Calculated properties

[SevenNet-l3i5 (machine-learned potential)] cubic Cd1 Cu1 Si1 in F-43m, #216 (remark: without LO-TO splitting): highest zone-center phonon frequency = 238 cm⁻¹
[PET-OMat-S (machine-learned potential)] monoclinic Sb2 Se1 Te2 in P2_1/m, #11 (remark: without LO-TO splitting): highest zone-center phonon frequency = 171 cm⁻¹ [experiment: Sb2 Se1 Te2 (rhombohedral tetradymite-type, R-3m): highest zone-centre phonon = 168 cm⁻¹ (300 K, polarised micro-Raman)]